With DFT-PBEsol, we obtain for Ga2Al5As2Sb5 (space group R3m, rhombohedral) a bulk modulus of 57 GPa.
Calculations on InGa5BSb7 (space group R3m, rhombohedral) with PET-OMat-S+D3(BJ) (machine-learned potential) yield a volume of 28.0 Å³/atom.
Calculations on AlB2N3 (space group Imm2, orthorhombic) (-0.5% [010] uniaxial strain) with optPBE-vdW yield an energy relative to the unstrained cell of 0.353 meV/atom and a uniaxial stress, positive in tension of -2.854 GPa.
Calculations on Ti4N3 (space group I4/mmm, tetragonal) with PET-MAD-S 1.6 (machine-learned potential) yield a shear modulus (Hill average) of 139.1 GPa, a Young's modulus (Hill average) of 343.5 GPa, an elastic constant C11 of 448.1 GPa, an elastic constant C12 of 100.8 GPa, an elastic constant C13 of 105.6 GPa and an elastic constant C33 of 420.8 GPa.
Calculations on Ti4AlAsN2 (space group P-6m2, hexagonal) with PET-MAD-S 1.6 (machine-learned potential) yield an elastic constant C44 of 145.1 GPa, a Poisson's ratio (Hill average) of 0.229, a longitudinal speed of sound in a polycrystal of 7.678 km/s, a transverse speed of sound in a polycrystal of 4.551 km/s and an elastic Debye temperature of 637.4 K.
With HISS, we obtain for La2NiZnSi2 (space group Pmm2, orthorhombic) (with the lattice vectors of Y2NiZnSi2) a calculated band gap of 0.00 eV.
With SCAN, we obtain for BaRhAg2 (space group R3m) (remark: doubtful: it includes the strain energy of another functional's geometry) a formation energy of -0.09 eV/atom.
Calculations on TiTa2W3 (space group Cmm2, orthorhombic) with DFT-HSE06 yield a calculated band gap of 0.00 eV.
With DFT-r2SCAN, we obtain for Ni2CuSi (space group I4/mmm, tetragonal) a density of states within about 0.2 eV of the Fermi level of 0.494 states/eV per atom and a mean Fermi velocity of 5.313 10⁵ m/s.
With OFR2, we obtain for Cr3Si-type Nb3Rh a volume of 16.7 Å³/atom. Experiment gives it a volume of 16.73 Å³/atom (diffraction).
Calculations on NiCuIn (space group Imma, orthorhombic) with DFT-r2SCAN yield a density of states within about 0.2 eV of the Fermi level of 0.400 states/eV per atom, a Drude plasma energy (mean over directions) of 4.167 eV and a resistivity times mean free path, ρλ (mean over directions) of 15.84 10⁻¹⁶ Ω m².
With PET-MAD-S 1.6 (machine-learned potential), we obtain for Zr3Ag2AuAl3 (space group P-62m, hexagonal) a bulk modulus of 112 GPa.
With HISS, we obtain for Pb4SSe2Te (space group P4/mmm, tetragonal) a calculated band gap of 0.63 eV.
Calculations on LiCuGa2Se2S2 (space group C2, monoclinic) with DFT-HSE06 yield a highest zone-centre vibration of the computed cell of 383.9 cm⁻¹ and an energy of mixing from LiCuGa2Se4 and LiCuGa2S4 in the I-4 structure of 6.162 meV/atom.
Calculations on NbZr3 (space group Pmm2, orthorhombic) (with the lattice vectors of HfZr3) with DFT-PBEsol yield a calculated band gap of 0.00 eV.
Calculations on WTi3Si3Ge (space group Pm) with BEEF-vdW yield a density of states within about 0.2 eV of the Fermi level of 0.516 states/eV per atom.
Calculations on SrAg2Se2 (space group P-3m1) with PET-OMAD-S (machine-learned potential) yield a lowest optical phonon at the zone centre (negative if imaginary) of 49.77 cm⁻¹.
With MGGAC, we obtain for fluorite-type silica a calculated smallest direct gap of 3.042 eV. In the lab, SiO2 (P42/mnm) shows an optical gap of 8.75 eV (single crystal, 290 K, optical absorption threshold).
With DFT (LDA), we obtain for La2ScAlO6 (space group R-3) (remark: doubtful: it includes the strain energy of another functional's geometry) a formation energy of -3.74 eV/atom.
With DFT-PBEsol, we obtain for SrCuPdGa2 (space group I-4m2, tetragonal) a bulk modulus of 73 GPa.
With rSCAN, we obtain for Ba2Sr2Ag (space group P4/mmm, tetragonal) (with the lattice vectors of Ba2Sr2Cu) a density of states within about 0.2 eV of the Fermi level of 0.944 states/eV per atom.
Calculations on VSTe (space group P3m1, trigonal) with HSE06+D3(BJ) yield a density of states within about 0.2 eV of the Fermi level of 0.268 states/eV per atom, a spin polarisation near the Fermi level of 31.99 % and a largest spin moment on one atom of 1.716 μB.
Calculations on GaAsS4 (space group I-4, tetragonal) (under 1.5 GPa) with r2SCAN0 yield a calculated band gap of 3.60 eV.
With PET-MAD-S 1.6 (machine-learned potential), we obtain for MgK2ZnH2F4 (space group I4/mmm, tetragonal) a shear modulus (Hill average) of 32.09 GPa, a Young's modulus (Hill average) of 78.74 GPa, a highest zone-centre vibration of the computed cell of 1737 cm⁻¹, a Poisson's ratio (Hill average) of 0.227, a longitudinal speed of sound in a polycrystal of 5.383 km/s and a transverse speed of sound in a polycrystal of 3.200 km/s.